Computed values

rhombohedral ZnCdLi₂F₆ (R3) was studied in vdW-DF2, where its mean atomic volume equals 11.7 Å³ per atom.

hexagonal AgPt (P6₃/mmc) was studied in MACE-MPA-0 (machine-learned potential), where its mean atomic volume equals 16.4 Å³ per atom.

Experimentally, CuO (C2/c) has a volume of 10.13 Å³/atom (diffraction). hexagonal CuO (P6₃mc) was studied in rev-vdW-DF2, where its mean atomic volume equals 11.3 Å³ per atom.

ZnSnSe2 (Pm) was studied in BLYP, where its electron band mass equals 0.29 m_0.